Relaxed structures from a DFT study of Pd on Si's site in Si2CN4 (Aea2)

They can include metastable forms and reference structures, such as a clean host or a free molecule. Learned potentials proposed many of the starting structures, and made any amorphous part.

A periodic cell (C12N48PdSi23, charge -1, atomic moments summing to 0.8 μB), relaxed in r2SCAN with forces of up to 0.20 eV/Å left:
84
Lattice="10.9346 0 0 5.4673 -6.963 -7.2743 5.4673 6.963 -7.2743" pbc="T T T"
C 16.374 0.026 -14.329
C 10.931 -0.158 -13.748
N 11.013 0.937 -13.23
N 13.701 -1.211 -11.965
N 19.363 -1.202 -11.897
C 19.142 -0.014 -11.902
C 13.676 -0.011 -11.824
N 18.893 1.163 -11.846
N 13.645 1.18 -11.62
Si 13.187 -4.161 -9.731
Si 7.674 -4.094 -9.72
Si 10.465 -2.826 -9.739
Si 15.871 -2.719 -9.735
Si 11.516 2.823 -9.724
Si 16.992 2.881 -9.73
Si 14.24 4.135 -9.715
Si 8.798 4.179 -9.734
N 10.817 -1.188 -9.492
N 15.982 -1.042 -9.539
C 10.954 0.011 -9.498
C 16.342 0.104 -9.509
N 11.078 1.21 -9.434
N 16.681 1.258 -9.422
N 17.157 -3.564 -9.073
N 11.677 -3.792 -8.981
N 8.972 -3.225 -8.988
N 14.381 -3.184 -8.988
N 13.036 3.146 -8.96
N 7.567 3.241 -8.974
N 10.311 3.825 -8.974
N 15.764 3.819 -8.966
Pd 5.945 -4.633 -7.398
Si 11.5 -4.128 -7.297
Si 8.768 -2.88 -7.302
Si 14.245 -2.845 -7.3
Si 7.721 2.78 -7.322
Si 13.169 2.795 -7.283
Si 15.932 4.109 -7.28
Si 10.434 4.156 -7.293
N 8.292 -1.258 -7.079
N 13.761 -1.232 -7.057
C 8.214 -0.055 -7.126
C 13.636 -0.035 -7.057
N 8.133 1.153 -7.12
N 11.043 -5.739 -7.041
N 13.49 1.164 -6.994
N 5.397 5.699 -6.985
N 10.756 5.793 -7.009
N 13.025 -3.834 -6.561
N 10.336 -3.087 -6.564
N 6.199 3.083 -6.558
N 14.408 3.743 -6.552
N 8.921 3.757 -6.56
N 7.759 -3.985 -6.526
N 15.72 -3.15 -6.55
N 11.662 3.205 -6.543
Si 7.751 -4.203 -4.854
Si 13.185 -4.149 -4.876
Si 5.005 -2.879 -4.905
Si 10.444 -2.772 -4.874
Si 6.048 2.764 -4.873
Si 11.491 2.872 -4.858
Si 14.261 4.13 -4.886
Si 8.745 4.156 -4.896
N 5.331 -1.231 -4.605
N 10.77 -1.133 -4.584
C 5.499 -0.042 -4.615
C 10.913 0.063 -4.621
N 5.652 1.158 -4.553
N 11.039 1.263 -4.594
N 10.279 3.888 -4.155
N 6.242 -3.775 -4.108
N 11.683 -3.719 -4.127
N 3.488 -3.218 -4.111
N 8.95 -3.169 -4.112
N 7.572 3.129 -4.141
N 13.049 3.148 -4.149
N 4.847 3.776 -4.143
N 2.979 -1.129 -2.261
N 8.326 -1.218 -2.162
C 2.67 0.034 -2.185
C 8.216 -0.019 -2.188
N 2.334 1.195 -2.053
N 8.097 1.181 -2.149

A periodic cell (C12N48PdSi23, charge -1, atomic moments summing to 0.8 μB), relaxed in r2SCAN with forces of up to 0.18 eV/Å left:
84
Lattice="10.9346 0 0 5.4673 -6.963 -7.2743 5.4673 6.963 -7.2743" pbc="T T T"
C 16.359 0.022 -14.338
C 10.868 -0.125 -13.716
N 10.884 0.976 -13.197
N 13.729 -1.194 -11.975
N 19.377 -1.185 -11.872
C 19.104 -0.009 -11.89
C 13.656 0.002 -11.827
N 18.799 1.155 -11.844
N 13.577 1.189 -11.617
Si 7.672 -4.103 -9.727
Si 13.174 -4.137 -9.728
Si 10.446 -2.815 -9.738
Si 15.873 -2.735 -9.728
Si 11.501 2.836 -9.724
Si 16.952 2.891 -9.729
Si 8.764 4.153 -9.728
Si 14.221 4.16 -9.717
N 10.809 -1.18 -9.498
N 16.066 -1.069 -9.514
C 10.953 0.018 -9.504
C 16.316 0.105 -9.506
N 11.088 1.216 -9.44
N 16.54 1.289 -9.44
N 17.137 -3.624 -9.075
N 11.66 -3.778 -8.98
N 8.952 -3.211 -8.988
N 14.367 -3.157 -8.984
N 7.538 3.202 -8.971
N 13.02 3.169 -8.961
N 10.282 3.814 -8.972
N 15.751 3.866 -8.965
Pd 5.899 -4.62 -7.367
Si 11.481 -4.128 -7.301
Si 8.739 -2.886 -7.302
Si 14.214 -2.817 -7.296
Si 7.693 2.773 -7.312
Si 13.158 2.819 -7.284
Si 15.915 4.146 -7.276
Si 10.416 4.152 -7.293
N 11.029 -5.743 -7.062
N 8.261 -1.266 -7.062
N 13.694 -1.211 -7.064
C 8.178 -0.063 -7.106
C 13.613 -0.009 -7.061
N 8.089 1.143 -7.096
N 13.513 1.194 -6.995
N 10.743 5.788 -7.008
N 5.405 5.727 -6.949
N 13.004 -3.826 -6.558
N 10.306 -3.101 -6.568
N 6.172 3.103 -6.561
N 8.903 3.751 -6.561
N 14.389 3.781 -6.554
N 7.727 -4 -6.531
N 15.695 -3.09 -6.545
N 11.646 3.205 -6.542
Si 7.718 -4.188 -4.853
Si 13.147 -4.15 -4.873
Si 4.964 -2.855 -4.891
Si 10.413 -2.764 -4.882
Si 6.037 2.78 -4.875
Si 11.482 2.878 -4.856
Si 14.249 4.147 -4.883
Si 8.735 4.162 -4.898
N 5.231 -1.203 -4.557
N 10.723 -1.121 -4.616
C 5.464 -0.025 -4.594
C 10.899 0.071 -4.63
N 5.681 1.165 -4.56
N 11.057 1.265 -4.581
N 13.036 3.169 -4.151
N 10.265 3.885 -4.15
N 6.217 -3.741 -4.106
N 11.653 -3.695 -4.124
N 3.459 -3.242 -4.104
N 8.924 -3.164 -4.112
N 7.553 3.156 -4.135
N 4.829 3.774 -4.14
N 2.919 -1.168 -2.238
N 8.297 -1.194 -2.179
C 2.68 0.014 -2.208
C 8.202 0.007 -2.199
N 8.099 1.208 -2.154
N 2.414 1.192 -2.118

A periodic cell (C12N48PdSi23, charge -3, atomic moments summing to 0.8 μB), relaxed in r2SCAN with forces of up to 0.14 eV/Å left:
84
Lattice="10.9346 0 0 5.4673 -6.963 -7.2743 5.4673 6.963 -7.2743" pbc="T T T"
C 21.324 -0.145 -14.35
C 16.434 0.063 -14.315
N 19.344 -1.165 -11.899
C 19.159 0.027 -11.883
N 13.968 -1.102 -11.824
C 13.663 0.069 -11.8
N 18.943 1.208 -11.771
N 13.369 1.233 -11.699
Si 7.73 -4.201 -9.718
Si 13.187 -4.109 -9.687
Si 10.432 -2.786 -9.693
Si 16.95 2.743 -9.68
Si 11.473 2.9 -9.705
Si 14.248 4.154 -9.679
Si 15.979 -2.97 -9.624
Si 8.713 4.139 -9.638
N 10.746 -1.129 -9.496
C 10.929 0.063 -9.496
N 16.382 -1.301 -9.399
C 16.483 -0.104 -9.442
N 16.584 1.109 -9.437
N 11.1 1.258 -9.441
N 17.134 -4.046 -9.121
N 8.934 -3.185 -8.959
N 11.678 -3.713 -8.931
N 14.419 -3.216 -8.916
N 7.533 3.105 -8.913
N 12.986 3.237 -8.936
N 15.743 3.72 -8.933
N 10.247 3.818 -8.904
N 13.401 -1.158 -7.399
Si 8.749 -2.856 -7.27
Si 14.227 -2.698 -7.255
Si 13.158 2.855 -7.266
Si 15.947 4.154 -7.265
Si 11.524 -4.064 -7.249
C 13.465 0.031 -7.22
Si 7.717 2.809 -7.227
Si 10.426 4.194 -7.244
N 15.16 -6.121 -7.134
Pd 5.948 -4.907 -7.112
N 8.434 -1.175 -7.087
N 11.124 -5.705 -7.018
C 8.293 0.013 -7.023
N 13.513 1.228 -7.005
N 5.518 5.71 -6.959
N 10.809 5.829 -7.009
N 8.18 1.217 -6.902
N 7.656 -3.819 -6.501
N 13.025 -3.731 -6.487
N 10.32 -3.09 -6.516
N 6.189 3.118 -6.511
N 11.651 3.236 -6.502
N 8.906 3.847 -6.5
N 14.402 3.801 -6.541
N 15.637 -2.589 -6.434
Si 7.631 -4.082 -4.874
Si 14.257 4.167 -4.872
Si 13.174 -4.116 -4.826
Si 10.424 -2.814 -4.821
Si 4.897 -2.646 -4.815
Si 11.522 2.849 -4.818
Si 6.053 2.851 -4.827
Si 8.792 4.22 -4.814
N 11.156 1.195 -4.664
C 10.983 0.005 -4.605
N 10.808 -1.187 -4.501
N 5.716 1.232 -4.542
C 5.458 0.069 -4.354
N 11.635 -3.808 -4.077
N 6.146 -3.649 -4.081
N 8.909 -3.162 -4.074
N 5.207 -1.086 -4.105
N 13.072 3.175 -4.142
N 7.553 3.268 -4.083
N 4.83 3.823 -4.099
N 10.289 3.798 -4.088
N 3.416 -3.165 -4.022
N 2.895 1.162 -2.369
N 7.927 1.172 -2.33
C 2.834 -0.03 -2.211
C 8.225 0.011 -2.219
N 8.488 -1.165 -2.104
N 2.794 -1.228 -2.019

A periodic cell (C12N48PdSi23, charge -4), relaxed in r2SCAN with forces of up to 0.16 eV/Å left:
84
Lattice="10.9346 0 0 5.4673 -6.963 -7.2743 5.4673 6.963 -7.2743" pbc="T T T"
C 16.403 0.052 -14.367
C 10.777 -0.231 -14.151
N 19.378 -1.215 -11.95
C 19.164 -0.026 -11.98
N 13.803 -1.166 -11.897
N 18.906 1.149 -11.936
C 13.646 0.032 -11.815
N 13.497 1.218 -11.661
Si 7.639 -4.216 -9.739
Si 13.172 -4.091 -9.723
Si 15.942 -2.937 -9.712
Si 10.382 -2.83 -9.741
Si 16.959 2.744 -9.739
Si 11.504 2.866 -9.725
Si 8.734 4.098 -9.701
Si 14.267 4.155 -9.693
N 10.657 -1.155 -9.587
N 16.407 -1.284 -9.517
C 16.481 -0.087 -9.52
C 10.921 0.023 -9.539
N 16.565 1.125 -9.489
N 11.165 1.204 -9.449
N 17.043 -4.033 -9.198
N 11.645 -3.733 -8.983
N 8.894 -3.241 -8.987
N 14.347 -3.073 -9.047
N 7.541 3.071 -8.966
N 15.763 3.707 -8.955
N 13.008 3.232 -8.942
N 10.25 3.762 -8.934
N 13.169 -1.171 -7.517
Si 11.513 -4.063 -7.296
Si 8.702 -2.944 -7.28
Si 14.209 -2.638 -7.321
C 13.317 0.001 -7.286
Si 7.714 2.721 -7.287
Si 13.148 2.816 -7.283
Si 15.979 4.048 -7.269
Si 10.394 4.169 -7.281
N 11.142 -5.723 -7.074
N 8.344 -1.26 -7.115
C 8.29 -0.064 -7.093
N 10.732 5.823 -7.059
N 8.275 1.151 -7.019
N 13.454 1.185 -7.012
Pd 5.204 -4.013 -6.858
N 5.662 5.52 -6.88
N 15.978 -6.046 -6.813
N 10.305 -3.105 -6.562
N 6.168 2.92 -6.556
N 14.415 3.737 -6.576
N 8.868 3.796 -6.558
N 7.667 -3.929 -6.503
N 13.003 -3.707 -6.548
N 11.642 3.245 -6.537
N 15.5 -1.993 -6.445
Si 7.671 -4.117 -4.883
Si 13.192 -4.143 -4.907
Si 10.433 -2.82 -4.869
Si 4.917 -2.735 -4.934
Si 6.039 2.707 -4.854
Si 11.494 2.855 -4.853
Si 14.264 4.104 -4.911
Si 8.734 4.179 -4.879
C 10.963 0.009 -4.664
N 11.072 1.207 -4.714
N 10.844 -1.191 -4.566
N 5.731 1.112 -4.473
C 5.495 -0.064 -4.278
N 13.057 3.14 -4.187
N 10.253 3.831 -4.176
N 11.654 -3.811 -4.134
N 6.208 -3.687 -4.073
N 3.438 -3.236 -4.074
N 8.935 -3.154 -4.084
N 7.543 3.167 -4.142
N 4.826 3.725 -4.14
N 5.28 -1.219 -4.01
N 2.765 1.128 -2.361
C 2.775 -0.069 -2.243
C 8.282 0.035 -2.163
N 8.034 1.215 -2.182
N 2.798 -1.273 -2.085
N 8.52 -1.152 -2.101

A periodic cell (C12N48PdSi23, charge -4), relaxed in r2SCAN with forces of up to 0.14 eV/Å left:
84
Lattice="10.9346 0 0 5.4673 -6.963 -7.2743 5.4673 6.963 -7.2743" pbc="T T T"
C 16.345 0.074 -14.35
C 10.821 -0.127 -13.766
N 10.748 0.881 -13.141
N 13.486 -1.129 -12.024
C 19.125 0.005 -11.887
N 18.759 1.154 -11.85
N 19.42 -1.16 -11.842
C 13.509 0.069 -11.844
N 13.539 1.25 -11.592
N 15.646 -2.85 -11.518
N 16.764 -4.308 -9.903
Si 15.855 -2.886 -9.77
Si 7.611 -4.248 -9.69
Si 13.166 -4.091 -9.713
Si 10.417 -2.813 -9.723
Si 16.923 2.772 -9.722
Si 11.49 2.869 -9.686
Si 8.726 4.088 -9.684
Si 14.237 4.166 -9.666
N 10.79 -1.165 -9.501
C 16.481 -0.083 -9.477
C 10.966 0.028 -9.499
N 16.538 1.132 -9.489
N 16.424 -1.285 -9.405
N 11.139 1.221 -9.421
N 11.651 -3.753 -8.962
N 8.932 -3.213 -8.986
N 14.324 -3.075 -8.98
N 7.514 3.08 -8.968
N 12.983 3.244 -8.903
N 15.739 3.744 -8.945
N 10.243 3.773 -8.912
Pd 6.262 -4.078 -7.855
Si 11.499 -4.069 -7.274
Si 8.751 -2.876 -7.299
Si 14.23 -2.718 -7.271
Si 7.667 2.79 -7.284
Si 15.934 4.217 -7.288
N 13.516 -1.135 -7.192
Si 13.113 2.91 -7.203
Si 10.402 4.168 -7.236
N 5.462 5.789 -7.199
N 8.39 -1.199 -7.118
C 8.235 -0.012 -7.072
C 13.514 0.067 -7.097
N 10.678 5.849 -7.088
N 11.069 -5.696 -7.018
N 8.088 1.189 -6.967
N 13.497 1.272 -6.962
N 8.839 3.832 -6.578
N 14.399 3.855 -6.551
N 13.026 -3.774 -6.539
N 10.34 -3.044 -6.542
N 15.677 -2.842 -6.499
N 6.154 3.123 -6.541
N 7.731 -3.835 -6.43
N 11.635 3.307 -6.429
Si 13.144 -4.149 -4.867
Si 4.926 -2.793 -4.868
N 10.928 1.272 -4.883
Si 6.031 2.803 -4.862
Si 14.268 4.163 -4.872
Si 8.649 4.268 -4.924
Si 7.681 -4.107 -4.821
Si 10.42 -2.742 -4.842
C 10.86 0.085 -4.704
N 5.697 1.18 -4.565
Si 11.439 2.921 -4.609
N 10.781 -1.117 -4.519
C 5.433 0.003 -4.465
N 5.172 -1.16 -4.298
N 13.101 3.194 -4.152
N 6.189 -3.68 -4.056
N 11.629 -3.749 -4.109
N 3.444 -3.273 -4.062
N 8.924 -3.124 -4.061
N 7.547 3.186 -4.127
N 4.852 3.807 -4.129
N 2.847 1.115 -2.482
C 2.819 -0.076 -2.324
C 8.25 0.04 -2.167
N 8.052 1.231 -2.169
N 2.808 -1.278 -2.138
N 8.42 -1.153 -2.114

A periodic cell (C12N48PdSi23, charge -1, atomic moments summing to 0.8 μB), relaxed in r2SCAN with forces of up to 0.15 eV/Å left:
84
Lattice="10.9346 0 0 5.4673 -6.963 -7.2743 5.4673 6.963 -7.2743" pbc="T T T"
C 16.356 0.027 -14.343
C 10.872 -0.125 -13.702
N 10.891 0.975 -13.181
N 13.738 -1.19 -11.978
N 19.382 -1.183 -11.873
C 19.101 -0.009 -11.893
C 13.658 0.005 -11.822
N 18.788 1.153 -11.85
N 13.573 1.19 -11.606
Si 7.681 -4.111 -9.735
Si 13.175 -4.13 -9.727
Si 10.444 -2.81 -9.737
Si 15.882 -2.745 -9.726
Si 11.502 2.841 -9.726
Si 16.945 2.885 -9.732
Si 8.757 4.14 -9.726
Si 14.225 4.166 -9.716
N 10.803 -1.174 -9.5
N 16.109 -1.086 -9.495
C 10.956 0.023 -9.504
C 16.317 0.097 -9.505
N 16.496 1.289 -9.456
N 11.099 1.22 -9.439
N 17.138 -3.658 -9.082
N 11.661 -3.77 -8.982
N 8.949 -3.207 -8.988
N 14.371 -3.153 -8.985
N 7.536 3.177 -8.973
N 13.02 3.179 -8.961
N 10.279 3.813 -8.972
N 15.755 3.871 -8.963
Pd 5.902 -4.624 -7.356
Si 11.481 -4.123 -7.304
Si 8.736 -2.89 -7.302
Si 14.213 -2.811 -7.297
Si 7.692 2.765 -7.311
Si 13.158 2.823 -7.286
Si 15.917 4.147 -7.274
Si 10.411 4.156 -7.295
N 11.032 -5.739 -7.068
N 8.246 -1.275 -7.052
N 13.682 -1.207 -7.078
C 8.171 -0.072 -7.095
C 13.609 -0.005 -7.066
N 8.09 1.136 -7.083
N 13.516 1.198 -6.993
N 10.734 5.794 -7.014
N 5.402 5.727 -6.933
N 13.002 -3.821 -6.558
N 10.304 -3.1 -6.566
N 6.172 3.1 -6.561
N 8.901 3.749 -6.561
N 14.389 3.784 -6.556
N 7.729 -4.012 -6.533
N 15.694 -3.078 -6.544
N 11.645 3.212 -6.546
Si 7.717 -4.189 -4.85
Si 13.145 -4.152 -4.874
Si 4.959 -2.85 -4.889
Si 10.412 -2.762 -4.881
Si 6.036 2.782 -4.874
Si 11.484 2.881 -4.861
Si 14.251 4.149 -4.886
Si 8.738 4.164 -4.898
N 10.727 -1.12 -4.616
C 5.457 -0.02 -4.587
C 10.902 0.072 -4.635
N 5.682 1.167 -4.555
N 11.059 1.267 -4.592
N 5.216 -1.197 -4.546
N 13.037 3.174 -4.155
N 6.217 -3.733 -4.107
N 11.652 -3.694 -4.126
N 3.457 -3.248 -4.103
N 8.922 -3.161 -4.111
N 7.553 3.161 -4.135
N 4.829 3.777 -4.139
N 10.267 3.883 -4.15
N 2.886 -1.19 -2.228
N 8.309 -1.186 -2.183
C 2.689 0.002 -2.221
C 8.207 0.015 -2.199
N 2.467 1.188 -2.153
N 8.096 1.215 -2.149

A periodic cell (C24N96PdSi47, charge -2, atomic moments summing to 1.7 μB), relaxed in r2SCAN:
168
Lattice="0 -13.9259 0 0 0 -14.5487 10.9346 -6.963 -7.2743" pbc="T T T"
N 10.914 -8.256 -21.571
N 10.187 -16.941 -21.055
C 10.794 -7.199 -20.936
N 10.713 -20.089 -20.321
Si 7.645 -18.111 -19.402
Si 10.38 -16.764 -19.416
Si 8.75 -9.8 -19.421
C 8.121 -7.003 -19.154
N 8.365 -8.185 -19.149
N 7.82 -5.839 -19.089
N 10.643 -15.128 -18.958
C 10.882 -13.954 -19.041
N 7.535 -10.772 -18.661
N 10.262 -10.157 -18.668
N 8.879 -17.202 -18.623
Si 8.717 -16.786 -16.978
Si 7.685 -11.128 -16.986
Si 4.938 -9.799 -16.975
Si 10.412 -9.771 -17
Si 5.976 -4.15 -16.978
C 8.188 -13.957 -16.753
N 8.308 -15.156 -16.726
N 8.06 -12.756 -16.72
N 5.326 -8.168 -16.717
N 10.77 -8.143 -16.744
C 5.451 -6.97 -16.745
N 5.575 -5.77 -16.712
N 7.49 -17.737 -16.217
N 10.234 -17.111 -16.219
N 6.175 -10.762 -16.238
N 3.436 -10.176 -16.245
N 8.903 -10.151 -16.24
N 4.766 -3.178 -16.225
Si 4.904 -16.743 -14.551
Si 10.386 -16.747 -14.553
Si 6.014 -11.1 -14.556
Si 8.744 -9.784 -14.565
Si 2.208 -4.222 -14.554
Si 7.644 -18.072 -14.545
Pd 0.339 -11.708 -14.53
Si 3.237 -9.88 -14.55
N 5.264 -15.113 -14.283
N 10.732 -15.107 -14.298
C 5.454 -13.921 -14.314
C 10.909 -13.916 -14.327
N 5.654 -12.733 -14.286
N 2.848 -8.23 -14.311
N 8.355 -8.16 -14.311
C 2.745 -7.033 -14.334
C 8.18 -6.967 -14.316
N 2.661 -5.824 -14.298
N 8.003 -5.776 -14.261
N 6.132 -17.702 -13.801
N 8.867 -17.105 -13.811
N 2.196 -10.924 -13.776
N 7.541 -10.759 -13.812
N 4.827 -10.102 -13.828
N 10.257 -10.124 -13.806
N 0.679 -3.922 -13.813
N 3.396 -3.198 -13.806
Si 8.718 -16.739 -12.133
Si 2.202 -11.137 -12.129
Si 7.683 -11.095 -12.131
Si 4.931 -9.776 -12.146
Si 10.416 -9.767 -12.125
Si 0.533 -4.203 -12.126
Si 5.977 -4.13 -12.125
Si 3.237 -2.805 -12.138
N 2.843 -15.12 -11.879
N 8.293 -15.115 -11.905
C 8.178 -13.916 -11.901
N 5.309 -8.145 -11.861
N 10.799 -8.146 -11.865
C 5.45 -6.949 -11.889
N 5.591 -5.751 -11.852
C 2.711 -13.92 -11.788
N 8.057 -12.717 -11.843
N 0.174 -5.801 -11.761
N 2.596 -12.733 -11.62
N 7.495 -17.708 -11.384
N 10.232 -17.067 -11.409
N 0.711 -10.694 -11.36
N 6.167 -10.732 -11.392
N 3.44 -10.141 -11.372
N 8.897 -10.122 -11.383
N 2.047 -3.802 -11.382
N 4.761 -3.156 -11.384
Si 7.654 -18.066 -9.704
Si 10.413 -16.803 -9.688
Si 4.92 -16.73 -9.71
Si 0.537 -11.087 -9.715
Si 6.01 -11.091 -9.718
Si 3.275 -9.781 -9.712
Si 8.754 -9.784 -9.695
Si 2.201 -4.141 -9.707
C 10.904 -13.959 -9.475
C 0 -13.908 -9.486
C 5.454 -13.908 -9.48
C 2.745 -6.955 -9.453
C 8.181 -6.972 -9.47
N 7.971 -5.785 -9.459
N 5.266 -15.098 -9.45
N 10.709 -15.142 -9.44
N 0.162 -12.717 -9.416
N 5.639 -12.718 -9.45
N 8.373 -8.162 -9.43
N 2.912 -8.147 -9.43
N 2.583 -5.759 -9.407
N 6.134 -17.694 -8.96
N 8.87 -17.129 -8.96
N 7.522 -10.749 -8.963
N 10.256 -10.174 -8.955
N 4.796 -10.129 -8.961
N 0.689 -3.773 -8.958
N 3.409 -3.162 -8.956
N 2.049 -10.727 -8.947
Si 8.723 -16.748 -7.273
Si 2.2 -11.082 -7.277
Si 7.681 -11.125 -7.288
Si 4.955 -9.777 -7.288
Si 10.441 -9.82 -7.27
Si 0.53 -4.135 -7.285
Si 5.981 -4.135 -7.283
Si 3.256 -2.803 -7.28
N 8.106 -15.153 -7.141
C 8.082 -13.952 -7.104
C 5.439 -6.952 -7.061
N 5.533 -5.752 -7.054
N 2.861 -15.108 -7.016
C 2.718 -13.91 -7.044
N 2.574 -12.714 -7.011
N 8.032 -12.745 -7.015
N 5.333 -8.153 -7.011
N 0.146 -5.759 -7.023
N 7.494 -17.759 -6.53
N 0.687 -10.722 -6.531
N 6.167 -10.746 -6.537
N 8.902 -10.176 -6.538
N 3.439 -10.124 -6.549
N 2.045 -3.782 -6.535
N 4.77 -3.154 -6.529
Si 6.016 -11.102 -4.862
Si 3.29 -9.786 -4.869
Si 2.198 -4.147 -4.858
Si 4.92 -16.737 -4.847
Si 0.535 -11.076 -4.842
N 5.259 -15.105 -4.577
C 0.003 -13.908 -4.633
C 5.447 -13.916 -4.62
N 0.139 -12.714 -4.631
N 5.629 -12.725 -4.603
N 2.918 -8.157 -4.602
C 2.745 -6.965 -4.632
N 2.573 -5.772 -4.608
N 2.088 -10.768 -4.162
N 6.135 -17.691 -4.097
N 4.807 -10.129 -4.116
N 0.685 -3.795 -4.11
N 3.408 -3.184 -4.102
Si 2.193 -11.124 -2.458
Si 0.527 -4.184 -2.432
Si 3.241 -2.835 -2.419
N 2.661 -12.756 -2.27
C 2.75 -13.952 -2.23
N 0.152 -5.799 -2.186
N 2.85 -15.156 -2.141
N 0.681 -10.832 -1.854
N 2.048 -3.841 -1.683

A periodic cell (C24N96PdSi47), relaxed in r2SCAN:
168
Lattice="0 -13.9259 0 0 0 -14.5487 10.9346 -6.963 -7.2743" pbc="T T T"
N 10.778 -8.199 -21.543
N 10.251 -17.077 -21.071
C 10.859 -7.081 -21.081
N 10.926 -19.893 -20.579
Si 7.656 -18.096 -19.393
Si 10.428 -16.798 -19.393
Si 8.746 -9.803 -19.4
C 10.928 -13.968 -19.151
N 8.396 -8.171 -19.159
C 8.163 -6.987 -19.152
N 10.751 -15.158 -19.104
N 7.913 -5.811 -19.086
N 7.522 -10.759 -18.651
N 10.259 -10.173 -18.656
N 8.902 -17.163 -18.647
Si 8.735 -16.762 -16.984
Si 7.685 -11.113 -16.974
Si 4.964 -9.755 -16.983
Si 10.419 -9.791 -16.984
Si 5.977 -4.106 -16.975
C 8.196 -13.937 -16.754
N 8.352 -15.132 -16.744
N 8.036 -12.742 -16.705
N 10.789 -8.166 -16.735
N 5.295 -8.121 -16.693
C 5.43 -6.921 -16.727
N 5.551 -5.721 -16.696
N 7.503 -17.712 -16.232
N 10.249 -17.108 -16.227
N 6.179 -10.721 -16.227
N 3.474 -10.184 -16.242
N 8.906 -10.149 -16.229
N 4.784 -3.089 -16.233
Si 7.659 -18.068 -14.56
Si 10.399 -16.736 -14.556
Pd 0.478 -11.506 -14.639
Si 6.003 -11.087 -14.555
Si 3.254 -9.789 -14.582
Si 8.739 -9.777 -14.558
Si 2.219 -4.138 -14.571
Si 4.932 -16.716 -14.541
C 2.716 -6.974 -14.393
N 2.62 -5.772 -14.389
N 10.745 -15.104 -14.296
C 5.45 -13.9 -14.293
C 10.919 -13.911 -14.31
N 5.617 -12.706 -14.288
N 2.813 -8.178 -14.346
N 8.347 -8.156 -14.304
C 8.183 -6.963 -14.33
N 8.012 -5.771 -14.294
N 5.274 -15.091 -14.237
N 6.15 -17.691 -13.807
N 8.884 -17.111 -13.818
N 2.174 -10.878 -13.794
N 7.519 -10.741 -13.801
N 4.776 -10.114 -13.806
N 10.254 -10.123 -13.802
N 0.699 -3.83 -13.806
N 3.425 -3.182 -13.796
Si 8.71 -16.723 -12.153
Si 2.222 -11.154 -12.09
Si 7.677 -11.091 -12.122
Si 4.929 -9.769 -12.12
Si 10.4 -9.739 -12.129
Si 0.542 -4.188 -12.126
Si 5.995 -4.131 -12.131
Si 3.257 -2.829 -12.123
N 8.234 -15.112 -11.96
C 10.891 -20.832 -11.88
N 2.836 -15.14 -11.868
C 8.157 -13.911 -11.922
N 5.311 -8.145 -11.868
N 10.761 -8.106 -11.875
C 5.464 -6.95 -11.895
N 0.164 -5.809 -11.858
N 5.616 -5.754 -11.863
C 2.749 -13.939 -11.814
N 8.07 -12.71 -11.831
N 2.67 -12.74 -11.695
N 7.515 -17.71 -11.383
N 10.238 -17.007 -11.399
N 6.157 -10.737 -11.381
N 3.423 -10.131 -11.367
N 8.889 -10.114 -11.377
N 2.057 -3.819 -11.375
N 4.781 -3.162 -11.379
N 0.722 -10.754 -11.35
Si 7.665 -18.076 -9.708
Si 4.938 -16.741 -9.702
Si 10.346 -16.598 -9.718
Si 0.542 -11.117 -9.684
Si 6 -11.108 -9.707
Si 3.268 -9.784 -9.69
Si 8.725 -9.778 -9.696
Si 2.208 -4.154 -9.693
N 10.387 -14.917 -9.541
C 5.468 -13.924 -9.465
C 10.817 -13.795 -9.487
C 8.174 -6.97 -9.457
C 0.007 -0.007 -9.466
N 5.306 -15.117 -9.433
N 0.161 -12.739 -9.404
N 5.63 -12.73 -9.435
N 2.899 -8.16 -9.41
N 8.301 -8.168 -9.42
C 2.743 -6.966 -9.44
N 2.589 -5.771 -9.405
N 8.043 -5.772 -9.431
N 6.151 -17.715 -8.955
N 8.883 -17.126 -8.951
N 7.52 -10.771 -8.955
N 4.79 -10.139 -8.951
N 3.424 -3.174 -8.956
N 2.054 -10.751 -8.932
N 10.242 -10.119 -8.949
N 0.695 -3.79 -8.947
Si 8.735 -16.783 -7.275
Si 2.204 -11.096 -7.255
Si 7.668 -11.14 -7.28
Si 4.946 -9.784 -7.276
Si 10.406 -9.821 -7.263
Si 5.994 -4.151 -7.279
Si 0.539 -4.136 -7.268
Si 3.268 -2.808 -7.282
N 8.32 -15.166 -6.982
N 2.896 -15.109 -7.018
C 8.182 -13.968 -7.031
C 2.735 -13.914 -7.027
N 8.023 -12.773 -7.023
N 2.571 -12.721 -6.972
N 5.331 -8.164 -6.996
C 5.458 -6.966 -7.04
N 0.153 -5.755 -6.988
N 5.581 -5.768 -7.024
N 7.515 -17.758 -6.528
N 6.159 -10.761 -6.529
N 0.687 -10.722 -6.516
N 8.892 -10.187 -6.523
N 3.43 -10.124 -6.525
N 2.055 -3.772 -6.522
N 4.785 -3.164 -6.533
Si 4.941 -16.716 -4.861
Si 3.276 -9.755 -4.853
Si 0.516 -11.059 -4.835
Si 6.002 -11.091 -4.848
Si 2.21 -4.111 -4.843
N 5.326 -15.093 -4.606
C 5.459 -13.897 -4.61
N 2.863 -8.136 -4.572
C 2.73 -6.935 -4.597
N 2.592 -5.737 -4.56
N 0.08 -12.67 -4.549
N 5.585 -12.699 -4.547
N 6.145 -17.684 -4.102
N 2.076 -10.77 -4.119
N 4.806 -10.085 -4.116
N 0.694 -3.733 -4.105
N 3.418 -3.113 -4.102
Si 2.157 -11.018 -2.419
Si 0.557 -4.073 -2.427
Si 3.272 -2.711 -2.432
N 2.914 -14.969 -2.201
C 2.547 -13.83 -2.077
N 0.29 -5.702 -2.107
N 2.147 -12.682 -1.904
N 0.741 -10.404 -1.747
N 2.055 -3.662 -1.673
